Computed values

When C2 N3 Ta2 W3 [P3m1] is calculated with DFT-r2SCAN, the atomic volume is 10.6 Å^3/atom. We ran DFT-r2SCAN on Ag1 Al1 Sr2 [C2] and found that its atomic volume is 32.9 Å^3/atom. When Zn5Se2Te3 [R3m] is calculated with DFT-PBEsol, the atomic volume is 25.7 Å^3/atom. We ran DFT-PBEsol on AgIn3As2S2 [P-4m2] (at 4.5 GPa) and found that its atomic volume is 24.3 Å^3/atom. We ran DFT-PBEsol on Rb2AuF [R-3m] and found that its atomic volume is 29.4 Å^3/atom. We ran DFT (LDA) on CdZnSeTe [Cc] and found that its atomic volume is 27.2 Å^3/atom. We ran DFT (LDA) on Al3 Co1 Sc3 Si2 [P-62m] and found that its atomic volume is 15.6 Å^3/atom. When Heusler NbCo2Sn is calculated with DFT-r2SCAN, the atomic volume is 14.6 Å^3/atom. In the lab, it shows a volume of 14.56 Å³/atom (diffraction).